DFT results

r²SCAN+U predicts that copper manganite in Imma has a calculated density of 5.37 g/cm³, an energy above the lowest-energy combination of other phases of 21 meV atom⁻¹ and a D(EF) of 0.09 per eV per atom. In experiments on CuMn2O4 (Fd-3m), the density is 5270 kg/m³, or 5.27 g/cm³.

r²SCAN+U predicts that K₅Co₂Fe₃O₁₀ in P4 has an E_form of -1.59 eV atom⁻¹.

r²SCAN+U predicts that NaCrGe2O6 in C2/c has a volume per atom of 11.4 Å³ per atom. As measured, it has a volume of 11.41 Å³/atom (295 K, diffraction).

DFT-r2SCAN predicts that LaNiGe in I4₁md has a total magnetic moment per atom of 0.00 μB per atom.

DFT-PBE gives perovskite holmium scandate an E_form of -3.54 eV atom⁻¹.

DFT-r2SCAN gives VFe₃ in P4₂/mnm a largest atomic magnetic moment of 2.68 μB, a volume magnetization μ0M of 1.37 T and a magnitude of the spin polarization at the Fermi level of 5 %.

r²SCAN+U+rVV10 gives NiTiF6 in R-3 a calculated density of 3.83 g/cm³ and an energy above the lowest-energy combination of other phases of -47 meV atom⁻¹.

PBEsol+DMFT at 600 K, paramagnetic gives Mn4O7 in P-1 a largest unscreened (instantaneous) local moment along one axis within DMFT of 3.96 μB, a DMFT long-time local moment along one axis in the paramagnetic state, maximum over sites of 3.9 μB and a PM-phase electronic gap within DMFT of 1.5 eV.

PBE0 predicts that RbF₂ in I4/mmm has an E_form of -1.88 eV atom⁻¹.

r²SCAN+rVV10 predicts that Ir3TeBr7 in Cm has a calculated density of 7.31 g/cm³, an energy above the lowest-energy combination of other phases of 26 meV atom⁻¹ and an energy of cohesion of 3.59 eV atom⁻¹.

r²SCAN+rVV10 gives MgFeBr₄ in R-3m a largest atomic magnetic moment of 3.55 μB and a volume magnetization μ0M of 0.00 T.

DFT-PBE predicts that CsGdCdTe₃ in Cmcm has a calculated density of 5.48 g/cm³, an energy above the lowest-energy combination of other phases of -20 meV atom⁻¹ and an energy of cohesion of 3.19 eV atom⁻¹. As measured, CsGdCdTe3 (Cmcm) has a density of 5.829 g/cm³ (orthorhombic, calculated from X-ray cell).